{"compound": "Na3Ba3Sb2Bi", "space_group": "P-62m", "method": "DFT-PBEsol", "calculated band gap [eV]": 0.7}
{"compound": "Ba2Ni2Pd2Sb3", "space_group": "I-4m2", "method": "DFT-PBEsol", "volume [Å³ per atom]": 24}
{"compound": "Pb3MoO6", "space_group": "C2/m, No. 12", "system": "-2% biaxial strain in the (001) plane", "method": "DFT-r2SCAN", "onset of strong absorption (10 per μm) [eV]": 2.331, "reflectance at 589 nm [%]": 29.81, "refractive index at 589 nm": 3.396, "extinction coefficient at 589 nm": 0.170, "refractive index at 193 nm": 1.885, "extinction coefficient at 193 nm": 1.242}
{"compound": "BeSnZnSe3", "space_group": "P3m1, No. 156", "method": "DFT-PBEsol", "formation energy [eV per atom]": -0.4}
{"compound": "TiMnTe8", "space_group": "P422, No. 89", "method": "DFT-PBEsol", "density of states within about 0.2 eV of the Fermi level [states/eV per atom]": 0.488, "largest spin moment on one atom [μB]": 2.651}
{"compound": "Sr2Mg2ZnHg3Si4", "space_group": "Cm, No. 8", "method": "DFT-PBEsol", "lowest optical phonon at the zone centre (negative if imaginary) [cm⁻¹]": 38.10}
{"compound": "Sc3O", "space_group": "P6322, No. 182", "system": "+1.5% biaxial strain in the (0001) plane", "method": "DFT-PBEsol", "density of states within about 0.2 eV of the Fermi level [states/eV per atom]": 1.398, "energy relative to the unstrained cell [meV/atom]": 4.076, "mean in-plane stress, positive in tension [GPa]": 2.735}
{"compound": "C6H14P4O4Te2", "space_group": "P-1, No. 2", "system": "-2.4% biaxial strain in the (001) plane", "method": "rVV10", "hole mass (harmonic mean over directions) [m_e]": 1.724, "energy relative to the unstrained cell [meV/atom]": 1.032, "mean in-plane stress, positive in tension [GPa]": -0.472}
{"compound": "PbZrO3", "space_group": "P4mm, No. 99", "experiment": "PbZrO3 (Pbam): volume 14.25 Å³/atom (300 K, diffraction)", "method": "DFT-PBEsol", "volume [Å³ per atom]": 14}
{"compound": "V3Ag2", "space_group": "I4/mmm", "method": "HISS", "volume [Å³ per atom]": 15}
{"compound": "C6H4BCl3N2Se", "space_group": "C2/m, No. 12", "system": "at 1.5 GPa", "method": "TASK", "remark": "doubtful", "hole mass (harmonic mean over directions) [m_e]": 2.211}
{"compound": "Sn2LaTaO6", "space_group": "R-3, No. 148", "method": "DFT-PBEsol", "elastic constant C13 [GPa]": 39.92, "elastic constant C33 [GPa]": 110.5, "elastic constant C44 [GPa]": 53.21, "Poisson's ratio (Hill average)": 0.309, "longitudinal speed of sound in a polycrystal [km/s]": 4.162, "transverse speed of sound in a polycrystal [km/s]": 2.188}